ZrCoH3 in Cmcm by PBE => calculated density 6.41 g/cc, formation energy with respect to competing phases -58 meV per atom, cohesive energy (E<sub>coh</sub>) 4.02 eV per atom, electronic density of states at the Fermi level N(E<sub>F</sub>) 0.37 per eV per atom; vs measured: density 6.5 g/cm³
CsYbI3 in Pnma by HSE06 => calculated E<sub>g</sub> 3.1 eV
Ga<sub>2</sub>MgSiN<sub>4</sub> in Cmc2<sub>1</sub>, no. 36 by PBE => volume 11 Å³ per atom
Pb<sub>3</sub>C<sub>12</sub>ClF<sub>5</sub> in P1, no. 1 by r2SCAN => net spin moment 0.0 μB per atom
Ni<sub>3</sub>Cu<sub>2</sub>O<sub>8</sub> in C2/m, no. 12 by r2SCAN+U => highest magnetic moment on any atom 0.83 μB, magnetization 0.01 T, absolute value of the spin polarization at E<sub>F</sub> 74 %
hexagonal disilver oxide, spin-unpolarized by r2SCAN => calculated density 9.02 g/cc, cohesive energy (E<sub>coh</sub>) 2.91 eV per atom, electronic density of states at the Fermi level N(E<sub>F</sub>) 0.62 per eV per atom; vs measured: Ag2O (Pn-3m): density 7.143 g/cm³, cohesive energy 2.92 eV per atom (heats of formation)
Ti5BSb3 in P63/mcm by r2SCAN => volume 17 Å³ per atom
Ge<sub>4</sub>Te<sub>3</sub>Se in R3m, no. 160 by r2SCAN+rVV10 => calculated density 5.92 g/cc, formation energy with respect to competing phases 47 meV per atom, cohesive energy (E<sub>coh</sub>) 3.37 eV per atom
Os<sub>3</sub>RuTi<sub>2</sub>Ge<sub>2</sub> in Cmmm, no. 65 by r2SCAN => volume 14 Å³ per atom
CdMg<sub>2</sub>CaS<sub>4</sub> in Pmn2<sub>1</sub>, no. 31 by HSE06 => net spin moment 0.0 μB per atom
Y3O3ICl2 in C2/m by r2SCAN, on the structure from r2SCAN+rVV10 => ε<sub>∞</sub> (r2SCAN) 3.77
ScSnSe2Cl in Pnma, no spin by PBE => calculated E<sub>g</sub> 0.8 eV
CrSrBaF<sub>6</sub> in Pmmm, no. 47, transition: Néel by r2SCAN+U fit to orders, mean field => T_N^MF (total-energy mapping) 128 K
ReSr<sub>2</sub>LiO<sub>6</sub> in I4/m, no. 87 by HSE06 => calculated E<sub>g</sub>^dir 3.30 eV
Sr2CuIrO6 in I4/m by r2SCAN => magnetization 0.00 T, energy of the lowest non-ferromagnetic order relative to the ferromagnetic state -23 meV per magnetic atom
FeThN2 in P4/mmm by r2SCAN => highest magnetic moment on any atom 2.46 μB, magnetization 0.61 T, absolute value of the spin polarization at E<sub>F</sub> 38 %, energy of the lowest non-ferromagnetic order relative to the ferromagnetic state 23 meV per magnetic atom
Li3Ni4P4 in I4/mmm by r2SCAN => volume 13 Å³ per atom
Be<sub>3</sub>CuNa<sub>2</sub>As<sub>3</sub> in Imm2, no. 44 by HSEsol => volume 16 Å³ per atom
MnTcBr6 in P-31m by r2SCAN+U+rVV10 => calculated density 4.50 g/cc
CuAc<sub>2</sub>O<sub>4</sub> in I4/mmm, no. 139 by r2SCAN => calculated density 9.47 g/cc, cohesive energy (E<sub>coh</sub>) 6.00 eV per atom
Al<sub>2</sub>Be<sub>2</sub>O<sub>5</sub> in C222<sub>1</sub>, no. 20 by r2SCAN => net spin moment 0.0 μB per atom
Cs3V2Br9 in P63/mmc by r2SCAN+U (remark: the magnetic order is undecided) => highest magnetic moment on any atom 1.82 μB, magnetization 0.10 T, energy of the lowest non-ferromagnetic order relative to the ferromagnetic state 0.0 meV per magnetic atom
TmCu3Ag2 in R3m by r2SCAN (remark: 4f moments left out) => net spin moment 0.0 μB per atom
KCs<sub>2</sub>P<sub>7</sub> in P1, no. 1 by r2SCAN+rVV10 => ΔE<sub>f</sub> -0.5 eV per atom
LaRbO<sub>2</sub> in R-3m, no. 166 by r2SCAN => calculated density 5.38 g/cc, formation energy with respect to competing phases -102 meV per atom, cohesive energy (E<sub>coh</sub>) 5.42 eV per atom
vacancy-ordered double perovskite PdCs<sub>2</sub>I<sub>6</sub> by r2SCAN+rVV10 => volume 40 Å³ per atom
manganese dihydroxide (Mn(OH)<sub>2</sub>) in P2<sub>1</sub>2<sub>1</sub>2<sub>1</sub>, no. 19 by r2SCAN+rVV10 => net spin moment 0.0 μB per atom
VCuBaSe<sub>4</sub> in I-4, no. 82 by r2SCAN+rVV10 => calculated density 5.40 g/cc, cohesive energy (E<sub>coh</sub>) 4.32 eV per atom
RuScBa<sub>2</sub>O<sub>6</sub> in I4/mmm, no. 139 by r2SCAN => highest magnetic moment on any atom 1.46 μB, magnetization 0.00 T, energy of the lowest non-ferromagnetic order relative to the ferromagnetic state -92 meV per magnetic atom; vs measured: RuScBa2O6 (Fm-3m): ordered moment 2.04 μB (for Ru, 3 K, neutron powder diffraction)
beta-silver bismuth diselenide by HSE06 => calculated E<sub>g</sub>^dir 1.40 eV
CeB<sub>2</sub>C in R-3m, no. 166 by PBE => volume 12 Å³ per atom; vs measured: volume 11.85 Å³/atom (diffraction)
Ho2ThAsSe2 in Immm by r2SCAN => volume 25 Å³ per atom